DFT results

When trigonal Ag2KCsTe2 in No. 164 is calculated with PBEsol, the volume is 33.3 Å³ per atom. We ran optPBE-vdW on tetragonal Cu2HfY3 in No. 123 and found that its formation energy is -0.13 eV per atom. We ran r2SCAN on orthorhombic KSiO2H in No. 63 and found that its formation energy is -1.55 eV per atom. Experiment gives SnO (P4/nmm) a volume of 17.48 Å³/atom (diffraction). We ran rVV10 on SnO in Pmn21 and found that its volume is 19.7 Å³ per atom. We ran AFQMC on CaAl2S4 in I422 and found that its cohesive energy is 4.657 eV/atom. When monoclinic SnRhCo2Y2 in No. 12 is calculated with r2SCAN (remark: doubtful: it relaxed to a cell whose proportions differ from the given one's by over 8%), the volume is 18.4 Å³ per atom. We ran HLE17 on monoclinic Cd2SrCs2S4 in No. 12 and found that its calculated smallest direct gap is 2.773 eV. When cubic Ti4N in No. 221 is calculated with PBEsol, the volume is 14.0 Å³ per atom.